Simulation summary

| formula | space group | case | theory | average volume per atom [A^3/atom] | experiment |
|---|---|---|---|---|---|
| Zn3SSe2 | P4/nmm, No. 129 | - | rev-vdW-DF2 | 21.4 | - |
| cuprous aluminum tetrachloride | P2/m, No. 10 | -1.2% uniaxial strain along [100] | PBE+D4 | 20.5 | unstrained CuAlCl4 (Pna21): volume = 25.06 Å³/atom (293 K, diffraction) |
| CuInSn2O6 | Pmm2, No. 25 | -2.4% uniaxial strain along [001] | DFT (PBEsol) | 13.6 | - |
| PbTi2SnO6 | P4/mmm | - | PET-OMat-S (machine-learned potential) | 12.4 | - |